Computed values

Task: estimate the vdW-DF-cx result for Tl2SbF5 (space group I4mm, tetragonal).
Answer: magnetic moment 0.00 μ_B/atom

Task: estimate the optB86b-vdW result for CsAuHg (space group P-6m2).
Answer: magnetic moment 0.00 μ_B/atom

Task: estimate the DFT-HSE06 result for BaThN2 (space group P6_3/mmc, hexagonal).
Answer: calculated energy band gap 1.24 eV

Task: estimate the DFT-HSE06 result for CsF3 (cesium trifluoride) (space group Pa-3, cubic).
Answer: calculated minimum vertical gap between the valence and conduction bands 4.54 eV

In experiments on SrRu2As2 (I4/mmm), the band gap is 0 eV (a metal, no gap).
Task: estimate the DFT-r2SCAN result for SrRu2As2 (space group I4/mmm, tetragonal).
Answer: calculated energy band gap 0.00 eV

Task: estimate the the Bethe-Salpeter equation (on r2SCAN's bands) result for AgScF6 (space group P2_1/c, monoclinic).
Answer: S1 exciton binding energy (BSE) 1.463 eV, first bright exciton energy above S1 530 meV, first bright exciton's total oscillator strength 0.97 per nm³, oscillator strength of the first bright exciton along its strongest polarization direction 2.9 per nm³ and exciton singlet–triplet splitting 496.1 meV

Task: estimate the r2SCAN+rVV10 result for RbIBr2 (space group Pnma).
Answer: dn_avg/dP 83.77 10⁻³ per GPa, maximum stress-optic constant C 77.2 per TPa, maximum acousto-optic figure of merit M2 for longitudinal waves 311.7 10⁻¹⁵ s³/kg and maximum Brillouin figure of merit n⁷p²/(ρv) 3240.3 10⁻⁹ m² s/kg

Task: estimate the DFT-HSE06 result for W2Se3S (space group P-6m2, hexagonal).
Answer: calculated minimum vertical gap between the valence and conduction bands 1.27 eV

Q: What does HSE06, on the structure from r2SCAN give for GaAl3O6 (space group Pna2_1, orthorhombic)?
A: The electronic contribution to the relative permittivity at the HSE06 level is 3.16.

Experimentally, GaAlO3 (alloy, R-3c) has a band gap of 6.45 eV (film, XPS energy-loss onset).
Q: What does DFT-HSE06 give for monoclinic GaAlO3 (space group C2/m, monoclinic)?
A: The calculated minimum vertical gap between the valence and conduction bands is 5.20 eV.

Task: estimate the r2SCAN+rVV10 result for CsKCu2O2 (space group Amm2, orthorhombic).
Answer: mean atomic volume 23.4 Å³/atom

Q: What does r2SCAN+rVV10 give for Cs2CdPb4 (space group C2, monoclinic)?
A: The ΔEf is -0.19 eV/atom.